Computed values

compound & space group & system & functional & remark & top zone-centre optical mode [cm⁻¹] & experimental value \\
\hline
tungsten vanadium nitride WV$_{5}$N$_{3}$ & P3m1 & - & DFT (PBEsol) & without LO-TO splitting & 651 & - \\
intermetallic Ta$_{2}$W & P4/nmm & - & DFT (r2SCAN) & without LO-TO splitting & 196 & - \\
fluorite CdF$_{2}$ & - & - & DFT (PBEsol) & without LO-TO splitting & 304 & highest zone-centre phonon = 315 cm⁻¹ (300 K, Raman scattering) \\
Y$_{2}$GeMoO$_{8}$ & I-4 & - & DFT (PBEsol) & without LO-TO splitting & 859 & - \\
Ba$_{4}$RhAsBrCl & P2/m & ε_[010] = +2%, uniaxial & r²SCAN+D3(BJ) & without LO-TO splitting & 153 & - \\
AlB3As4 & R3m & at 10 GPa & PET-MAD-S 1.6 (machine-learned potential) & without LO-TO splitting & 725 & - \\
intermetallic VPd & Pmma & ε_[100] = -0.75%, uniaxial & optPBE-vdW & without LO-TO splitting & 232 & - \\
intermetallic Hf$_{4}$CuGa & I422 & lattice fixed to that of Ta$_{4}$CuGa & DFT (r2SCAN) & without LO-TO splitting & 283 & - \\